r²SCAN predicts that BaThSiO5 [P21/c] has a formation energy of -3.49 eV/atom. r²SCAN predicts that Mo5SiAs2 [I4/mcm] has a bulk modulus of 233 GPa. r2SCAN+rVV10 gives Zn2InAsTe2 [Pmn21] a density of 5.67 g/cm³, an energy above competing phases of 5 meV/atom and a cohesive energy of 2.82 eV/atom. r²SCAN gives Pb4La4Th5O20 [Cmcm] a bulk modulus of 49 GPa. r²SCAN gives K2CaHgF6 [R3] a volume of 18.2 Å³/atom. r2SCAN+U predicts that CuTcO4 (01-11) [P3121] has a surface energy of 0.20 J/m2. a hybrid's calculation of manganese's light (HSE06 ΔSCF on r2SCAN+U's structure, scaled to measurement) gives SrMgSn2O6 [P42/nmc] an energy of Mn²⁺'s emission of 2.38 eV. r²SCAN predicts that the (130) surface of NiPd4 [I4/m] has a surface energy of 1.80 J/m2. r2SCAN+rVV10 predicts that Ca3C18F2 [Cm] has a formation energy of -0.55 eV/atom. r2SCAN+rVV10 predicts that Ba2Ge2BN [P21/m] has an elongation of the equilibrium shape of 1.36, a flatness of the equilibrium shape of 4.19, a share of the equilibrium shape on its main form of face of 72 %, a mean surface energy of the equilibrium shape of 0.40 J/m², a formation energy of a 5 nm particle of -0.829 eV per atom and a sphericity of the equilibrium shape of 0.61. PBEsol predicts that ZrRh2Bi (110) [I4/mmm] has a work function of 4.26 eV. a fit to the RPA's screening (on r2SCAN's bands) gives delta′-strontium metasilicate [P21/c] an inverse range of the screening of 1.40 Å⁻¹. r2SCAN+U gives Li3Cr2(AsO4)3 [Ia-3d] a volume of 10.6 Å³/atom. r2SCAN+U gives LiCoP2O7 [P21] a bulk modulus of 70 GPa. r²SCAN gives ditantalum boride (Ta2B) [P-3m1] a formation energy of -0.43 eV/atom. r²SCAN gives TaWTcC2N [P3m1] a bulk modulus of 371 GPa. r²SCAN gives Tl2WO6 [Pbcn] a formation energy of -1.44 eV/atom. r²SCAN predicts that tetragonal hafnium dioxide (102) has an ionization energy of 7.21 eV. r2SCAN+rVV10 gives CsSe4S5 [P1] a formation energy of -0.24 eV/atom. HSE06 gives copper germanium sulphide (Cu2GeS3) [Cmc21] a net magnetic moment of 0.00 μB/atom. HSE06 predicts that pseudowollastonite-type barium metagermanate (carriers: electrons) has a least vertical distance from the electrons' band to the next, near its edge, in HSE06, up to 5 eV of 1.24 eV. the study of a defect (r2SCAN+rVV10, against HSE06's band edges) predicts that interstitial H in gamma-InSe [R3m] has a defect's formation energy in mid-gap, under the growth that favours it of 1.79 eV. r2SCAN+U gives CsLiCu2Si4O12 [C2/m] a formation energy of -2.37 eV/atom. r²SCAN predicts that Mg9PtAu8Sn5Ge4 [I-4m2] has a shear modulus of 29 GPa and a Young's modulus of 79 GPa.